Computed values

Task: estimate the LDA result for rhombohedral Ga2InAl2N5 (R3m, no. 160) (biaxially strained by +2% in the (0001) plane, cell otherwise fixed).
Answer: mean distance to the nearest neighbour 2.109 Å, shortest distance from In to its first shell of neighbours 2.265 Å and longest distance from In to its first shell of neighbours 2.272 Å

Q: What does HSE06@PBE give for a two-dimensional (2D) nanosheet of SnSSe (biaxially strained in plane by +1.5%)?
A: The calculated band gap is 1.7 eV.

Q: What does PET-OMAD-S (machine-learned potential) give for rhombohedral AlBAsSb (R3m, no. 160)?
A: The shear modulus (Hill average) is 48.16 GPa, the Young's modulus (Hill average) is 120.2 GPa, the elastic constant C11 is 147.9 GPa, the elastic constant C12 is 46.09 GPa, the elastic constant C13 is 37.15 GPa and the elastic constant C33 is 181.6 GPa.

Q: What does MACE-MPA-0 (machine-learned potential) give for trigonal Cd2BiNTe6 (P31m, no. 157)?
A: The elastic constant C11 is -2.52 GPa, the elastic constant C12 is 12.35 GPa, the elastic constant C13 is 2.19 GPa, the elastic constant C33 is 5.81 GPa and the elastic constant C44 is -95.88 GPa.

Task: estimate the r²SCAN result for monoclinic Y2ScAlN4 (P2/m, no. 10) (P = 4 GPa).
Answer: longest distance from Sc to its first shell of neighbours 2.267 Å and change in volume -2.005 %

Task: estimate the PBEsol result for Li3Hg (Pm-3m) (on the lattice of Ag3Hg).
Answer: density of states within about 0.2 eV of the Fermi level 0.372 states/eV per atom, mean Fermi velocity 8.154 10⁵ m/s, shear modulus (Hill average) 12.86 GPa, Young's modulus (Hill average) 32.72 GPa, elastic constant C11 32.27 GPa and elastic constant C12 19.71 GPa

Q: What does PBE+D3(BJ) give for monoclinic WMo3Te8 (Pm, no. 6) (P = 2 GPa)?
A: The lattice constant a is 6.277 Å, the lattice constant b is 3.444 Å, the lattice constant c is 13.00 Å, the density is 8.851 g/cm³, the mean distance to the nearest neighbour is 2.715 Å and the shortest distance from W to its first shell of neighbours is 2.694 Å.

Task: estimate the CHGNet 0.3.0 (machine-learned potential) result for CoRu3Si4 (Pm) (+0.75% uniaxial strain along [100]).
Answer: energy relative to the unstrained cell 0.244 meV/atom and uniaxial stress, positive in tension 0.519 GPa

Task: estimate the PBE result for orthorhombic FeCoPtNi (Pmmm, no. 47) (P = 1.5 GPa).
Answer: lattice constant a 3.628 Å, lattice constant b 3.645 Å, lattice constant c 3.733 Å, density 12.39 g/cm³, mean distance to the nearest neighbour 2.572 Å and shortest distance from Co to its first shell of neighbours 2.572 Å

Task: estimate the r²SCAN result for tetragonal aluminum orthophosphate (I-4, no. 82) (biaxially strained by -2.25% in the (001) plane).
Answer: strain normal to the (001) plane 1.044 %

Task: estimate the LDA result for AlSb (F-43m) (-1% uniaxial strain along [111]).
Answer: energy relative to the unstrained cell 0.825 meV/atom and uniaxial stress, positive in tension -0.955 GPa

Task: estimate the rev-vdW-DF2 result for trigonal HgZn3S2Te2 (P3m1, no. 156).
Answer: volume 26 Å³ per atom

Q: What does LDA give for In2PSb (P4/mmm)?
A: The volume is 24 Å³ per atom.

Task: estimate the PBEsol result for monoclinic TiSi3C4 (Pm, no. 6) (P = 3 GPa).
Answer: lattice constant a 5.376 Å, lattice constant b 2.764 Å, lattice constant c 5.867 Å, density 3.496 g/cm³, mean distance to the nearest neighbour 1.768 Å and mean distance from the Ti site to its 4 nearest neighbours 2.107 Å

Task: estimate the PBE result for monoclinic AuGaO3 (C2/c, no. 15).
Answer: volume 13 Å³ per atom

Task: estimate the PBE result for CaLaAg4Ge4 (C2/m) (on the lattice of CaLaCu4Ge4).
Answer: mean distance to the nearest neighbour 2.566 Å and mean distance from the Ag site to its 4 nearest neighbours 2.533 Å

Task: estimate the PBEsol+D3 result for In4Al2As5Sb (Cm) (remark: doubtful: it includes the strain energy of another functional's geometry).
Answer: formation energy -0.2 eV per atom

Q: What does LDA give for hexagonal TiCu (P-6m2, no. 187)?
A: The density of states within about 0.2 eV of the Fermi level is 0.986 states/eV per atom, the mean Fermi velocity is 3.040 10⁵ m/s, the elastic constant C11 is 135.5 GPa, the elastic constant C12 is 165.3 GPa, the elastic constant C13 is 94.79 GPa and the elastic constant C33 is 287.2 GPa.

Task: estimate the PBE result for rhombohedral gallium(III) phosphide (R-3m, no. 166).
Answer: volume 21 Å³ per atom
Experiment gives GaP (F-43m) a volume of 20.24 Å³/atom (diffraction).

Task: estimate the PBEsol result for tetragonal Sr2MnCoO6 (P4/mmm, no. 123).
Answer: formation energy -2.1 eV per atom

Q: What does GW (G0W0@PBE) give for tetragonal zirconium oxide (P42/nmc, no. 137)?
A: The calculated band gap is 5.6 eV.
When ZrO2 (P42/nmc) is measured, the band gap is 5.8 eV (tetragonal).

Task: estimate the WC result for rhombohedral Fe3Co3Si2 (R3m, no. 160).
Answer: density of states within about 0.2 eV of the Fermi level 0.549 states/eV per atom, spin polarisation near the Fermi level -18.38 % and largest spin moment on one atom 2.620 μB

Q: What does LDA give for cubic MgLiSn (F-43m, no. 216)?
A: The formation energy is -0.2 eV per atom.

Q: What does GFN1-xTB (tight binding) give for orthorhombic Al3PAs2 (Imm2, no. 44) (+1% [100] uniaxial strain)?
A: The volume is 22 Å³ per atom.